Computed values

formula; symmetry; case; method; remark; result; expt.
lanthanum nickel iridium germanide (La2Ni3IrGe4); #35; In_Ge center (next to 2 Ir and 2 Ni), site fraction 1/12; r2SCAN+SOC; -; density of states within about 0.4 eV of the Fermi level 0.650 states/eV per atom; -
yttrium nickel germanide (YNiGe); #62; Ta_Y center, site fraction 1/8; SCAN+rVV10; doubtful: it includes the strain energy of another functional's geometry; substitution energy 1.86 eV; -
Heusler-type Mn3Si; -; Cr_Si center, site fraction 1/8; SOGGA; doubtful: it includes the strain energy of another functional's geometry; substitution energy 15.37 eV; -
In7AsSb6; #119; -; r2SCAN; -; "lattice constant a 4.599 Å; lattice constant c 45.31 Å"; -
Co2Cu5 intermetallic; #12; -; r2SCAN; -; "lattice constant a 8.277 Å; lattice constant b 2.495 Å; lattice constant c 7.691 Å; density 9.159 g/cm³; mean distance to the nearest neighbour 2.468 Å; β of the conventional cell 96.08 °"; -
manganese nickel fluoride (MnNiF6); #148; Sn_Mn center, site fraction 1/4; optB88-vdW; -; "net spin moment of the cell 17 μB; largest spin moment on one atom 2.727 μB"; -
Ta2Nb9; C2/m; -; rev-vdW-DF2; -; density of states within about 0.4 eV of the Fermi level 1.418 states/eV per atom; -
Ba2Ca7 intermetallic; #162; (0001)-oriented surface, slab thickness = 9.7 Å; optB88-vdW; -; density of states within about 0.2 eV of the Fermi level 1.231 states/eV per atom; -
TlGeI3; #62; Pb_Tl center, site fraction 1/8; LDA; -; substitution energy 1.42 eV; -
Cu2ZnCl4; I-42m; (101) surface, 9.5 Å film; r2SCAN; -; electron affinity 3.59 eV; -
SrPO3F; #14; S_F center, site fraction 1/4; LDA; doubtful: it includes the strain energy of another functional's geometry; substitution energy 5.66 eV; -
Ti4Fe; I4/m; -; r2SCAN+rVV10; -; volume 15.2 Å³ per atom; -
ZnSnSbBi; -; (11-20) slab, ~9 Å thick, indexed on the ordered crystal's axes, outermost Bi replaced by P; HSE06; -; ionization potential 4.97 eV; -
half-Heusler RhScTe; -; Pt_Rh center, site fraction 1/8; r2SCAN; -; "theoretical widest gap near the Fermi level 0.427 eV; theoretical gap between filled and empty levels 0.000 eV"; -
MgSO4; #31; V_O× center (site 2 of 3), cell size N_atoms = 24; WC; -; "theoretical widest gap near the Fermi level 5.550 eV; theoretical gap between filled and empty levels 5.550 eV"; -
V3W5 intermetallic; #229; Hf_V center, site fraction 1/12; r2SCAN+SOC; -; density of states within about 0.4 eV of the Fermi level 0.663 states/eV per atom; -
potassium tantalum oxide (KTaO3); #221; -; GW (G₀W₀@r2SCAN); -; "theoretical widest gap near the Fermi level 2.889 eV; theoretical gap between filled and empty levels 2.889 eV"; band gap = 3.6 eV (powder, diffuse reflectance absorption spectroscopy)
strontium gold silicide (SrAuSi); #187; Cd_Au center, site fraction 1/8; r2SCAN; -; substitution energy 0.97 eV; -
La4AsTe7; #115; Te_i× center, 24-atom supercell, referenced to the pure elements; PBEsol; -; formation energy 3.57 eV; -
Ti5IrGa2 intermetallic; #139; (100)-oriented surface, slab thickness = 9.0 Å; MACE-MPA-0 (machine-learned potential); -; surface energy 1.64 J/m²; -
HfSiO4; #109; -; r2SCAN+rVV10; -; hole mass (harmonic mean over directions) 1.720 m_e; -
DyAgPb; P63mc; (10-10) surface, 4.1 Å film; r2SCAN; -; surface energy 0.94 J/m²; -
Ag2BeGeS4; #82; -; PET-OMat-S (machine-learned potential); -; "elastic constant C44 26.86 GPa; Poisson's ratio (Hill average) 0.338"; -
Ta3O7F (010); #65; slab thickness = 16.0 Å; HISS; -; theoretical smallest direct gap 4.869 eV; -